DFT results

Q: What does DFT-HSE06 give for Rb2Sc2P2S (space group I4/mmm) (remark: doubtful: it includes the strain energy of another functional's geometry)?
A: The E_form is -1.09 eV atom⁻¹.

Task: estimate the HSE06+D3 result for C9H4ClN3S2 (space group P21/c).
Answer: computed energy band gap 2.30 eV

Q: What does PBEsol+DMFT give for Ti2FePt (space group P4/mmm)?
A: The maximum long-time d-shell magnetic moment in the paramagnetic phase is 0.191 Bohr magnetons, the largest instantaneous d-electron local moment is 1.692 Bohr magnetons and the quasiparticle mass enhancement is 1.218.

Q: What does DFT-PBEsol give for columbite-type tin dioxide ((100) biaxial strain, ε = -3%)?
A: The m_h* (harmonic average over directions) is 1.275 m_e, the median energy of optical excitations is 8.525 eV, the E_strained − E_unstrained is 15.35 meV per atom and the average in-plane stress (tensile positive) is -6.771 GPa.

Q: What does MACE-MPA-0 (machine-learned potential) give for VSe (vanadium monoselenide) (space group P63/mmc, hexagonal) (remark: not the ground state)?
A: The mean atomic volume is 17.9 Å³/atom.
When it is measured, the volume is 16.59 Å³/atom (diffraction).

Task: estimate the DFT-PBEsol result for NbMo2Ni (space group R-3m).
Answer: mean atomic volume 14.9 Å³/atom

Task: estimate the PET-MAD-S 1.6 (machine-learned potential) result for HfGa2F8 (space group C2/m, monoclinic).
Answer: mean atomic volume 13.9 Å³/atom

Q: What does r²SCAN+rVV10 give for B11 TiAu (under biaxial strain of +3% in the (110) plane, other dimensions fixed)?
A: The reflectance at 589 nm is 57.96 %, the refractive index n (λ = 589 nm) is 3.042, the absorption index k at 589 nm is 3.551, the refractive index n (λ = 193 nm) is 1.441 and the absorption index k at 193 nm is 2.489.

Task: estimate the PBEsol+DMFT result for IrCo2Ni (space group I4/mmm, tetragonal).
Answer: maximum long-time d-shell magnetic moment in the paramagnetic phase 0.418 Bohr magnetons, largest instantaneous d-electron local moment 1.560 Bohr magnetons and quasiparticle mass enhancement 1.601

Q: What does evGW0@PBEsol give for Mo3S4Se2 (space group Cm, monoclinic) (pressure: 2 GPa)?
A: The computed energy band gap is 1.12 eV.

Q: What does DFT-PBEsol give for OsIn2 (space group Fddd, orthorhombic) (remark: doubtful: the gap is so narrow that the bands may be crossed or inverted)?
A: The computed energy band gap is 0.07 eV.

Task: estimate the HSE03 result for CrPt9Ag2 (space group P4/mmm, tetragonal) (FM ordering).
Answer: net magnetic moment μ 0.27 μ_B/atom

Q: What does vdW-DF2 give for ZrNi2In5 (space group I4/mmm, tetragonal) ((001) biaxial strain, ε = +1.5%)?
A: The mean atomic volume is 21.6 Å³/atom.

Task: estimate the r²SCANh result for SnPtS4 (space group P-4m2) (+1% uniaxial strain along [001]).
Answer: computed energy band gap 2.24 eV

Task: estimate the DFT-r2SCAN result for Tl2YBiS4 (space group P2/m) (on the lattice of K2YBiS4).
Answer: bulk modulus 50 GPa

Task: estimate the DFT-PBEsol result for Ti6CoPt (space group I4/mmm) (+2% biaxial strain in the (001) plane).
Answer: E_strained − E_unstrained 7.586 meV per atom and average in-plane stress (tensile positive) 3.939 GPa

Q: What does MS2 give for KTe (dipotassium ditelluride) (space group Pbam, orthorhombic) (cell parameters taken from RbTe)?
A: The computed energy band gap is 1.16 eV.

Q: What does LAK give for TiP-type HfAs?
A: The DOS within ~0.2 eV of E_F is 0.285 states/eV per atom.

Task: estimate the LDA (VWN) result for Os4Rh5 (space group I4/mmm, tetragonal).
Answer: DOS within ~0.2 eV of E_F 0.823 states/eV per atom

Task: estimate the PBEsol+D3 result for CO2 (carbon dioxide) (space group P42/mnm, tetragonal) (pressure: 2 GPa) (remark: without LO-TO splitting).
Answer: ω_max(Γ) 2341 cm-1
Measurements on CO2 (alpha-CO2 (cubic), Pa-3) find a highest zone-centre phonon of 2344 cm⁻¹ (film, 65 K, infrared transmission spectroscopy).

Task: estimate the DFT-r2SCAN result for Li2EuGeS4 (space group I-42m) (-0.75% biaxial strain in the (100) plane).
Answer: net magnetic moment μ 0.88 μ_B/atom

Task: estimate the DFT-PBEsol result for BeP2 (beryllium diphosphide) (space group P21/c, monoclinic) (under biaxial strain of +1% in the (010) plane, other dimensions fixed) (remark: doubtful).
Answer: electron effective mass 0.47 m_e

Q: What does PBEsol+DMFT give for Ta3Nb2CrC6 (space group P3m1, trigonal) (uniaxially strained by -1.5% along [1-100])?
A: The maximum long-time d-shell magnetic moment in the paramagnetic phase is 1.295 Bohr magnetons, the largest instantaneous d-electron local moment is 2.220 Bohr magnetons and the quasiparticle mass enhancement is 2.303.

Q: What does HISS give for TaRuCoAl (space group Pmmm)?
A: The net magnetic moment μ is 0.27 μ_B/atom.